Simulation summary

PbEuTe2 in P4/mmm was studied in r2SCAN+rVV10, where its largest site-resolved magnetic moment equals 6.89 Bohr magnetons, its saturation magnetization equals 0.00 T and its E(lowest non-FM order) − E(FM) equals -5 meV per magnetic atom.

Within r²SCAN, Sr2MnNbO6 in I4/m is found to have a largest site-resolved magnetic moment of 3.21 Bohr magnetons, a saturation magnetization of 0.00 T and an E(lowest non-FM order) − E(FM) of -11 meV per magnetic atom.

In experiments on CeP (Fm-3m), the ordered moment is 0.8 μB (for Ce). B1 cerium monophosphide was studied in r2SCAN+rVV10, where its largest site-resolved magnetic moment equals 0.84 Bohr magnetons, its saturation magnetization equals 0.20 T, its magnitude of the spin polarization at the Fermi level equals 86 % and its E(lowest non-FM order) − E(FM) equals 1 meV per magnetic atom.

Within PBE, half-Heusler MnPtBi is found to have a largest site-resolved magnetic moment of 4.01 Bohr magnetons, a saturation magnetization of 0.73 T, a magnitude of the spin polarization at the Fermi level of 27 % and an E(lowest non-FM order) − E(FM) of 107 meV per magnetic atom.

Within vdW-DF-cx, Cs2WBr6 in Fm-3m is found to have a largest site-resolved magnetic moment of 1.26 Bohr magnetons, a saturation magnetization of 0.08 T and an E(lowest non-FM order) − E(FM) of 33 meV per magnetic atom.

MgMoO3 in P-1 was studied in r²SCAN, where its largest site-resolved magnetic moment equals 0.23 Bohr magnetons, its saturation magnetization equals 0.00 T and its E(lowest non-FM order) − E(FM) equals -106 meV per magnetic atom.

Within r2SCAN+rVV10, CuZrGeTe3 in R3m (remark: the magnetic order is undecided) is found to have a largest site-resolved magnetic moment of 0.40 Bohr magnetons, a saturation magnetization of 0.00 T, a magnitude of the spin polarization at the Fermi level of 0.0 % and an E(lowest non-FM order) − E(FM) of -1.6 meV per magnetic atom.

Within r²SCAN, ScVSi in P4/nmm (remark: the magnetic order is undecided) is found to have a largest site-resolved magnetic moment of 0.22 Bohr magnetons, a saturation magnetization of 0.14 T, a magnitude of the spin polarization at the Fermi level of 27 % and an E(lowest non-FM order) − E(FM) of 2.8 meV per magnetic atom.

ZrVGe in I4/mmm was studied in r²SCAN, where its largest site-resolved magnetic moment equals 1.26 Bohr magnetons, its saturation magnetization equals 0.00 T, its magnitude of the spin polarization at the Fermi level equals 0.0 % and its E(lowest non-FM order) − E(FM) equals -48 meV per magnetic atom.

Gd2PtAl6Ge4 in R-3m was studied in r²SCAN, where its largest site-resolved magnetic moment equals 7.07 Bohr magnetons, its saturation magnetization equals 0.64 T, its magnitude of the spin polarization at the Fermi level equals 9 % and its E(lowest non-FM order) − E(FM) equals 4 meV per magnetic atom.

Within BEEF-vdW, ScZrCH in P3m1 is found to have a largest site-resolved magnetic moment of 0.12 Bohr magnetons, a saturation magnetization of 0.17 T and a magnitude of the spin polarization at the Fermi level of 5 %.

K6Gd4O9 in P2/m was studied in r²SCAN, where its largest site-resolved magnetic moment equals 6.86 Bohr magnetons, its saturation magnetization equals 0.00 T and its E(lowest non-FM order) − E(FM) equals -4 meV per magnetic atom.

Eu2TeF2 in I4/mmm was studied in r²SCAN (remark: the magnetic order is undecided), where its largest site-resolved magnetic moment equals 6.75 Bohr magnetons, its saturation magnetization equals 1.48 T and its E(lowest non-FM order) − E(FM) equals 0.0 meV per magnetic atom.

Within r²SCAN, MoFeP in Pnma (remark: the magnetic order is undecided) is found to have a largest site-resolved magnetic moment of 0.44 Bohr magnetons, a saturation magnetization of 0.00 T, a magnitude of the spin polarization at the Fermi level of 0.0 % and an E(lowest non-FM order) − E(FM) of -4 meV per magnetic atom.

BaScSb in I4/mmm was studied in r2SCAN+rVV10, where its largest site-resolved magnetic moment equals 0.48 Bohr magnetons, its saturation magnetization equals 0.11 T, its magnitude of the spin polarization at the Fermi level equals 67 % and its E(lowest non-FM order) − E(FM) equals 9 meV per magnetic atom.

Within HSE06+D3, Gd2SnI2 in P-3m1 is found to have a largest site-resolved magnetic moment of 7.10 Bohr magnetons, a saturation magnetization of 0.00 T and an E(lowest non-FM order) − E(FM) of -15 meV per magnetic atom.